Computed values

- Sr5Ga5Si [#187]: PET-MAD-S 1.6 (machine-learned potential) Voigt–Reuss–Hill shear modulus 23.45 GPa, E_Hill 58.51 GPa, C11 63.76 GPa, C12 23.49 GPa, C13 22.72 GPa, C33 85.04 GPa
- La2Pd4GaAl3 [#115], ε_[001] = -1.2%, uniaxial: HSE06 hybrid DFT cell volume per atom 20 A^3/atom
- BaLa2Ir [#166], -0.5% (0001) biaxial strain: DFT (PBEsol) cell volume per atom 38 A^3/atom
- LiCr2IO6 [#146]: r2SCAN meta-GGA net magnetization 0.0 μB per atom
- Mg2Fe3Ge [#166]: r2SCAN meta-GGA density of states N(E) averaged over approximately EF ± 0.2 eV 0.706 states/eV per atom, spin polarisation in the vicinity of the Fermi level -64.96 %, maximum spin magnetic moment on a single atom 2.380 μ_B
- InNiF3 [#221]: r2SCAN meta-GGA cell volume per atom 14 A^3/atom
- LaCr7O12 [#204]: HSE06 hybrid DFT maximum spin magnetic moment on a single atom 2.952 μ_B
- ZnGa2SnN4 [Pm]: r2SCAN meta-GGA cell volume per atom 12 A^3/atom
- Sn6PdSe2 [#189]: N12 computed electronic band gap 0.0 eV
- Sc3GeN [Pm-3m]: HSE06 hybrid DFT νH 0.210, longitudinal wave velocity of the polycrystalline aggregate 7.370 km/s, aggregate shear-wave velocity VS 4.464 km/s, Debye temperature from elastic wave velocities 578.8 K
- chalcopyrite-type zinc germanium phosphide, -0.5% (110) biaxial strain: HSE06 hybrid DFT cell volume per atom 20 A^3/atom; vs expt.: unstrained ZnGeP2 (I-42d): volume = 20.05 Å³/atom (diffraction)
- InGa3Tl4Se8 [#156]: HSE06+D3(BJ) computed electronic band gap 0.5 eV
- Na2BaSrB2O6 [#8]: DFT (PBEsol) (remark: doubtful) harmonic mean of the directional hole effective masses 2.267 m_e
- Ca2CdPBi [Cmc21], -2.25% uniaxial strain along [100], other dimensions held: HSE06 hybrid DFT mean nearest-neighbour distance 2.848 Å, minimum first-shell distance around Cd 2.672 Å, longest Cd–X distance (X = first-shell neighbor) 2.842 Å
- VHfS4 [I-4]: HSE06 hybrid DFT maximum spin magnetic moment on a single atom 1.066 μ_B
- CsRb2CdF5 [#71], -0.75% (100) biaxial strain: HSE06 hybrid DFT computed electronic band gap 6.3 eV
- zinc-blende BeS [F-43m]: r2SCAN meta-GGA cell volume per atom 14 A^3/atom
- Rh2In2Sn [#164]: r2SCAN meta-GGA lattice constant a 4.456 Å, lattice constant c 5.559 Å, theoretical density 9.628 g/cm^3, mean nearest-neighbour distance 2.719 Å
- Hf8Pt [I4/mmm]: DFT-LDA density of states N(E) averaged over approximately EF ± 0.2 eV 1.420 states/eV per atom
- PtPdIr6Si4 [#6]: r2SCAN meta-GGA theoretical density 15.87 g/cm^3, mean nearest-neighbour distance 2.421 Å, lattice constant a 5.457 Å, lattice parameter b 3.980 Å, lattice constant c 7.549 Å, β (conventional cell) 90.05 °
- SrMgSn2Se4 [#74], ordering with Imma symmetry, 46% of pairs unlike: r2SCAN meta-GGA energy relative to the ordered P2/m structure 0.243 meV/atom
- TaMoCo8Al2 [#156]: DFT (PBEsol) cell volume per atom 12 A^3/atom
- W4S3Se5 [Pm], -0.8% biaxial strain in the (001) plane: rev-vdW-DF2 cell volume per atom 19 A^3/atom
- U3ReO12 [#229]: DFT (PBEsol) maximum spin magnetic moment on a single atom 0.273 μ_B
- Mn3S2Se [#186]: r2SCAN meta-GGA theoretical density 3.609 g/cm^3, mean nearest-neighbour distance 2.462 Å, lattice constant a 4.072 Å, lattice constant c 19.73 Å, mean distance d_avg of the 4 nearest atoms from the Mn site 2.486 Å
- Cs2InH4F [P4/mmm]: DFT (PBEsol) ΔEf -0.6 eV/atom
- Ta5VRhSb [Pmm2]: PBEsol+SOC computed electronic band gap 0.0 eV
- Mg3La3Pt2Pd [#189]: DFT-LDA density of states N(E) averaged over approximately EF ± 0.2 eV 0.753 states/eV per atom
- H8TiN2F6 [P-3m1]: r2SCAN meta-GGA computed minimum vertical band gap 5.582 eV
- C7H6IN3O4S2 [#1]: rVV10 bulk elastic modulus 21 GPa
- Mg6ZnAl [#123]: HSE06 hybrid DFT computed electronic band gap 0.0 eV
- Y2CuAgSe4 [#6], +1.2% (001) biaxial strain: DFT (PBEsol) cell volume per atom 24 A^3/atom